Computed values

According to HSE06 hybrid DFT, trigonal MgZn<sub>3</sub>SeTe<sub>3</sub> (P3m1) (at the lattice parameters of MgCd<sub>3</sub>SeTe<sub>3</sub>) has a calculated band gap E<sub>g</sub> of 1.19 eV.
At the r2SCAN meta-GGA level, HfTaGe (P4/nmm) (at 5 GPa) shows a calculated band gap E<sub>g</sub> of 0.00 eV.
According to DD-r2SCANH, monoclinic Cd<sub>3</sub>Se<sub>2</sub>S (Pm) has a calculated band gap E<sub>g</sub> of 1.81 eV.
According to BEEF-vdW, Fe3Co (Immm) (+4.5% biaxial strain in the (010) plane, other dimensions held) has a calculated band gap E<sub>g</sub> of 0.00 eV.
According to HSE06 hybrid DFT, rhombohedral Pb<sub>4</sub>CdS<sub>3</sub>Se<sub>2</sub> (R3m) has a calculated band gap E<sub>g</sub> of 0.99 eV.
According to HSE06+D3, cubic PbF<sub>4</sub> (I-43m) (remark: doubtful: two programs disagree under rev-vdW-DF2) has a calculated band gap E<sub>g</sub> of 2.58 eV.
At the DD-RSH-CAM level, rhombohedral CsSbTe<sub>2</sub> (R3m) (+3.6% [0001]/[11-20] shear strain) shows a calculated band gap E<sub>g</sub> of 1.05 eV.
At the GW (G₀W₀@HSE06) level, InAlO3 (R3c) (-3% biaxial strain in the (10-10) plane) shows a calculated band gap E<sub>g</sub> of 4.88 eV.
At the DFT-LDA level, BiPb2NbO6 (Amm2) shows a calculated band gap E<sub>g</sub> of 1.42 eV.
At the HSE06 hybrid DFT level, rhombohedral MgIn<sub>2</sub>HfO<sub>6</sub> (R-3) (uniaxially strained by -1% along [1-100]) shows a calculated band gap E<sub>g</sub> of 4.26 eV.
At the HSEsol level, chi-WCo<sub>3</sub> (+2.4% biaxial strain parallel to (0001)) shows a calculated band gap E<sub>g</sub> of 0.00 eV.
According to B3LYP, orthorhombic CSe<sub>2</sub> (Pnma) has a calculated band gap E<sub>g</sub> of 3.10 eV.
At the HSE06 hybrid DFT level, tetragonal GaBN<sub>2</sub> (P-4m2) shows a calculated band gap E<sub>g</sub> of 4.46 eV.
According to SOGGA, V3Cr3Ge2 (Pmm2) (+4.5% shear strain between [010] and [001]) has a calculated band gap E<sub>g</sub> of 0.00 eV.
At the SCAN level, wurtzite HgTe shows a calculated band gap E<sub>g</sub> of 0.00 eV. Experimentally, HgTe (F-43m) has a band gap of 0 eV (a semimetal, at an unstated temperature).
At the DFT (PBEsol) level, tetragonal Fe<sub>4</sub>MnPd<sub>3</sub> (P4/mmm) shows a calculated band gap E<sub>g</sub> of 0.00 eV.
According to HSEsol, monoclinic ZrMo<sub>2</sub>O<sub>8</sub> (C2/m) has a calculated band gap E<sub>g</sub> of 4.25 eV.
According to DFT-LDA, cubic Ca<sub>6</sub>Zn<sub>2</sub>N (Fm-3m) (at the lattice parameters of Ca<sub>6</sub>Mg<sub>2</sub>N) has a calculated band gap E<sub>g</sub> of 0.00 eV.
According to HSE06 hybrid DFT, rhombohedral CdH<sub>12</sub>TeO<sub>9</sub> (R3) has a calculated band gap E<sub>g</sub> of 5.76 eV.
At the AM05 level, tetragonal Au<sub>2</sub>InBS<sub>4</sub> (I-4) (remark: doubtful: the gap is so narrow that the bands may be crossed or inverted) shows a calculated band gap E<sub>g</sub> of 0.06 eV.
At the DFT (PBEsol) level, trigonal VIr<sub>4</sub>Si<sub>5</sub> (P3m1) shows a calculated band gap E<sub>g</sub> of 0.00 eV.
According to MS0, tetragonal UCoSb<sub>2</sub> (P4/nmm) (remark: not the ground state) has a calculated band gap E<sub>g</sub> of 0.00 eV.
According to HSE06 hybrid DFT, TlI-type SnS (-2% biaxial strain parallel to (010)) has a calculated band gap E<sub>g</sub> of 0.29 eV. Measurements on unstrained SnS (orthorhombic, Pnma) find a band gap of 1.08 eV.
At the B3LYP level, Mg2C3 (Pnnm) shows a calculated band gap E<sub>g</sub> of 2.98 eV.
At the HSE06 hybrid DFT level, tetragonal Ti<sub>2</sub>Mo<sub>2</sub>Ru (I4/mmm) (uniaxially strained by +2.4% along [100]) shows a calculated band gap E<sub>g</sub> of 0.00 eV.
According to WC, monoclinic La<sub>4</sub>AgZn<sub>2</sub>Al (C2/m) (R-3m ordering) has a calculated band gap E<sub>g</sub> of 0.00 eV.
At the PBEsol0 level, Mg2Zn2SeTe3 (P-4m2) shows a calculated band gap E<sub>g</sub> of 3.13 eV.
According to LDA+SOC, cubic CaNbS<sub>3</sub> (Pm-3m) (at the lattice parameters of SrNbS<sub>3</sub>) has a calculated band gap E<sub>g</sub> of 0.00 eV.
At the HSEsol+SOC level, orthorhombic Hf<sub>3</sub>TiCr<sub>2</sub>Si<sub>4</sub> (Amm2) shows a calculated band gap E<sub>g</sub> of 0.00 eV.
According to GW (G₀W₀@r2SCAN), BaCaGeS4 (P21/m) has a calculated band gap E<sub>g</sub> of 4.20 eV.
At the HSEsol level, cubic LaH<sub>2</sub> shows a calculated band gap E<sub>g</sub> of 0.00 eV. In experiments on it, the band gap is 0 eV (a metal, no gap).
At the HSE06 hybrid DFT level, rhombohedral perovskite LaNiO<sub>3</sub> (uniaxially strained by +1.2% along [1-100]) shows a calculated band gap E<sub>g</sub> of 0.00 eV. When unstrained LaNiO3 (R-3c) is measured, the band gap is 0 eV (a metal, no gap).